HISS run on Al5Ru3 [No. 107] finished: calculated energy band gap = 0.0 eV
r²SCAN run on Co2Ca2BSi [No. 71] finished: wavenumber of the lowest-lying optical phonon at the Brillouin zone centre (negative if imaginary) = 93.25 cm-1
GGA-PBEsol run on NiZnK4Se4 [No. 12] finished: ΔH_f = -0.8 eV/atom
DD-RSH-CAM run on silver aluminum sulfide [No. 15] finished: calculated minimum direct band gap = 3.960 eV [experiment: AgAlS2 (I-42d): band gap = 3.13 eV (single crystal, room-temperature gap)]
LDA run on rubidium iodate [No. 31] (remark: doubtful: it includes the strain energy of another functional's geometry) finished: ΔH_f = -1.1 eV/atom
GGA-PBEsol run on InGa3S4Te2 [P1] finished: ΔH_f = -0.5 eV/atom
r²SCAN run on Li2Ca2SeTeF2 [No. 99] finished: V/N = 18 Å³/atom
MACE-MPA-0 (machine-learned potential) run on ScAcK2Se4 [No. 10] finished: V/N = 31 Å³/atom
N12 run on WNbTa4C3 [No. 156] finished: V/N = 13 Å³/atom
PET-OMat-S (machine-learned potential) run on ordered Mg0.8Zn0.2Se [No. 160] finished: incompressibility = 46 GPa
PET-MAD-S 1.6 (machine-learned potential) run on ordered PbS0.2Se0.8 [No. 12] finished: ΔH_f = -0.7 eV/atom
HSE run on spinel Ti2MgO4, +1% uniaxial strain along [001] finished: D(E) averaged from about 0.4 eV below to about 0.4 eV above E_F = 0.338 states/eV per atom, strain energy per atom = 0.460 meV atom⁻¹, uniaxial stress (+ tensile, − compressive) = 1.402 GPa
GGA-PBEsol run on Ni2CoMn3 [No. 47] (remark: not the ground state) finished: density = 9.097 g/cc, average distance from each atom to its closest neighbor = 2.403 Å, cell parameter a = 2.429 Å, b = 3.515 Å, cell length c = 7.294 Å, average of the 12 shortest interatomic distances from the Mn site = 2.449 Å
r²SCAN run on RbMg4Sb3 [P4/mmm], at 8 GPa finished: V/N = 26 Å³/atom
LDA run on BiAlZn2O6 [No. 146] finished: calculated minimum direct band gap = 1.091 eV
GGA-PBEsol run on HgBa2O3 [No. 166] finished: ΔH_f = -2.0 eV/atom
HSE run on Ga4NP2Sb [No. 156] finished: calculated energy band gap = 0.0 eV
GGA-PBEsol run on GaPTe2 [No. 166] (remark: without LO-TO splitting) finished: highest phonon wavenumber at q = 0 (without LO–TO splitting) = 207 cm-1
r²SCAN+SOC run on Nb2TaHfGe2 [No. 107] finished: V/N = 18 Å³/atom
PET-MAD-S 1.6 (machine-learned potential) run on ordered Sn0.25Ge0.75C2 [No. 156] finished: C44 = 127.7 GPa, VRH Poisson's ratio = 0.236, Vickers hardness (empirical model) = 18.72 GPa, longitudinal wave velocity of the polycrystalline aggregate = 7.942 km/s, transverse acoustic velocity v_T in polycrystalline form = 4.668 km/s, Debye temperature Θ_D from the average sound velocity = 703.0 K
HSE run on MgRhAl [P-62m] (remark: doubtful: it includes the strain energy of another functional's geometry) finished: ΔH_f = -0.7 eV/atom
HSE run on Al2B [No. 164] (remark: without LO-TO splitting) finished: highest phonon wavenumber at q = 0 (without LO–TO splitting) = 1073 cm-1
r²SCAN run on TiTa2Si3C6 [No. 156], +3.6% shear strain between [0001] and [11-20] finished: calculated energy band gap = 0.0 eV
GGA-PBEsol run on TaTlNa2Se4 [No. 121] (remark: without LO-TO splitting) finished: highest phonon wavenumber at q = 0 (without LO–TO splitting) = 266 cm-1
GGA-PBEsol run on ZrLa2SrO6 [No. 146] (remark: without LO-TO splitting) finished: highest phonon wavenumber at q = 0 (without LO–TO splitting) = 613 cm-1
GGA-PBEsol run on Cd4SSeTe2 [No. 8] finished: ΔH_f = -0.5 eV/atom
r²SCAN run on AlGa3PAs3 [No. 25], +1.5% uniaxial strain along [010], other dimensions held (remark: doubtful) finished: ε_s = 12
GGA-PBEsol run on wurtzite BeO [P63mc], at 4 GPa finished: V/N = 7 Å³/atom [experiment: BeO (P63mc) at ambient pressure: volume = 6.90 Å³/atom (diffraction)]
MS1 run on Fe3PtPd2 [Cmmm] finished: D(E) averaged from about 0.2 eV below to about 0.2 eV above E_F = 0.598 states/eV per atom, spin polarization around the Fermi energy = -45.47 %, largest local magnetic moment (spin contribution) = 3.133 Bohr magnetons
r²SCAN+D3(BJ) run on alpha-AuO2F6 finished: calculated energy band gap = 0.7 eV
GGA-PBEsol run on PtNb [No. 129] finished: C13 = 183.8 GPa, C33 = 382.8 GPa, C44 = 94.84 GPa, Drude plasma energy ħω_p averaged over directions = 5.614 eV, Drude plasma frequency for light polarized in the basal plane = 6.006 eV, intraband plasma energy for polarisation parallel to the c axis = 4.734 eV
mBEEF run on YCaKF6 [No. 174] finished: ΔH_f = -4.1 eV/atom